Calculated properties

Ti2RuCu (space group Fm-3m) / GGA-PBEsol / volume per atom 14.1 Å³ per atom
HfGe5N8 (space group F-43m) / r²SCAN / volume per atom 10.5 Å³ per atom
tetragonal TiZnZr (space group I4mm, No. 107) / HSE06 / volume per atom 18.4 Å³ per atom
ilmenite sodium metaniobate, (0001)-plane biaxial strain: -2% / GGA-PBEsol / volume per atom 12.5 Å³ per atom [expt.: unstrained NaNbO3 (R-3): volume = 12.83 Å³/atom (diffraction)]
rhombohedral AISe (space group R-3m, No. 166) / r²SCAN / volume per atom 22.6 Å³ per atom [expt.: AgInSe2 (I-42d): volume = 27.27 Å³/atom (diffraction)]
rhombohedral ordered AgSn0.5Ge0.5Br3 (space group R3, No. 146), -1.5% strain applied along the [0001] axis / GGA-PBEsol / volume per atom 28.8 Å³ per atom
tetragonal ordered AgGa0.5Al0.5S2 (space group I-4, No. 82) / r²SCAN / volume per atom 21.3 Å³ per atom
tetragonal Ag2PtZn3 (space group P4/mmm, No. 123) / HSE06 / volume per atom 15.5 Å³ per atom
triclinic AlCdGaSSeTe2 (space group P1, No. 1) / r²SCAN / volume per atom 28.7 Å³ per atom
full-Heusler AlFe2Nb (space group Fm-3m, No. 225), (110)-plane biaxial strain: -1% / LDA / volume per atom 12.0 Å³ per atom
Ta3NbMo2 (space group P4/mmm) / vdW-DF-cx / volume per atom 16.8 Å³ per atom
rhombohedral As2Ba3O8 (space group R-3m, No. 166) / r2SCAN+D3(BJ) / volume per atom 15.6 Å³ per atom [expt.: volume = 15.63 Å³/atom (diffraction)]